DFT results

## Zn2SeTe [P3m1, #156]
LDA (VWN) results
mean electron mass: 0.07 m_e

## Hf3TiO8 [P-4m2, #115]
HSE06 results
theoretical band gap: 3.8 eV

## KFeTe2 [C2/c, #15]
r2SCAN results
remark: doubtful: it includes the strain energy of another functional's geometry
energy of formation: -0.6 eV/atom

## InGeSbTe4 [I-4m2, #119], 8 GPa
PBEsol results
lattice constant a: 5.751 Å
lattice constant c: 11.19 Å
density: 7.359 g/cm³
mean distance to the nearest neighbour: 2.818 Å
shortest distance from Sb to its first shell of neighbours: 2.876 Å
longest distance from Sb to its first shell of neighbours: 3.008 Å
experiment: InGeSbTe4 (trigonal) at ambient pressure: density 6.4722 g/cm³ (X-ray density from lattice parameters)

## Cu2Ga2HfSnO8 [Imm2, #44]
MS2 results
density of states within about 0.4 eV of the Fermi level: 0.221 states/eV per atom
spin polarisation near the Fermi level: -67.70 %
largest spin moment on one atom: 0.257 μB

## Ce2CoAgIn [Pmc21, #26]
MACE-MPA-0 (machine-learned potential) results
lowest optical phonon at the zone centre (negative if imaginary): 43.94 cm⁻¹

## tetragonal HfO2, uniaxial strain ∥ [100]: -0.8%
vdW-DF2 results
volume: 12 Å³/atom
experiment: unstrained HfO2 (P21/c): volume 11.53 Å³/atom (diffraction)

## HfSSe, sheet
WC results
remark: doubtful
ionization energy: 6.0 eV

## CuCo2GaO4 [C2/m], +0.8% biaxial strain in the (100) plane
PET-MAD-S 1.6 (machine-learned potential) results
volume: 10 Å³/atom

## TiSiC2 [R3m, #160]
PET-OMAD-S (machine-learned potential) results
elastic constant C11: 247.8 GPa
elastic constant C12: 112.6 GPa
elastic constant C13: 75.73 GPa
elastic constant C33: 328.1 GPa
elastic constant C44: -37.54 GPa

## Mo3CrN4 [C2/m, #12], 10 GPa
PBEsol results
lattice constant a: 4.811 Å
lattice constant b: 2.771 Å
lattice constant c: 10.93 Å
density: 9.023 g/cm³
mean distance to the nearest neighbour: 2.089 Å

## CdHgSe2 [P3m1]
PBE results
lowest optical phonon at the zone centre (negative if imaginary): 27.90 cm⁻¹

## Mg3AsBi [Cmme, #67]
PBE results
density: 4.338 g/cm³
mean distance to the nearest neighbour: 2.734 Å
lattice constant a: 8.422 Å
lattice constant b: 9.896 Å
lattice constant c: 6.555 Å
mean distance from the Mg site to its 2 nearest neighbours: 2.677 Å

## CsKH6HfO6 [R3, #146]
r2SCAN results
mean electron mass: 0.46 m_e

## ZrNb4N5 [I4/mmm, #139]
r2SCAN results
remark: doubtful: it includes the strain energy of another functional's geometry
energy of formation: -1.3 eV/atom

## Pd2Ge [P63/mmc], at 4.5 GPa
r2SCAN results
density of states within about 0.2 eV of the Fermi level: 0.473 states/eV per atom

## Ru2Ge3 [P-4c2], +1.5% biaxial strain in the (001) plane
HSE06@PBE results
theoretical smallest direct gap: 0.678 eV
experiment: unstrained Ru2Ge3 (tetragonal (high-temperature), P-4c2): band gap 0.34 eV (high-temperature phase, from resistivity, resistivity vs temperature)

## KCsClI [P4/mmm, #123], 1 GPa
GLLB-SC results
remark: doubtful
hole mass (harmonic mean over directions): 1.067 m_e

## NbCo2 [Fd-3m]
PBEsol results
bulk modulus: 261 GPa

## Y2Sc5InN8 [C222]
SCAN results
hole mass (harmonic mean over directions): 0.401 m_e

## InGa3As2Sb2 [P3m1, #156], +0.8% (0001) biaxial strain
PBE results
lowest optical phonon at the zone centre (negative if imaginary): 31.18 cm⁻¹

## WMoS4, sheet
revPBE results
theoretical smallest direct gap: 1.849 eV

## MoIrO6 [P4/mmm, #123]
rSCAN results
density of states at the Fermi level: 0.348 states/eV per atom

## InGaAlN3 [Imm2, #44]
PBE results
lowest optical phonon at the zone centre (negative if imaginary): -123.0 cm⁻¹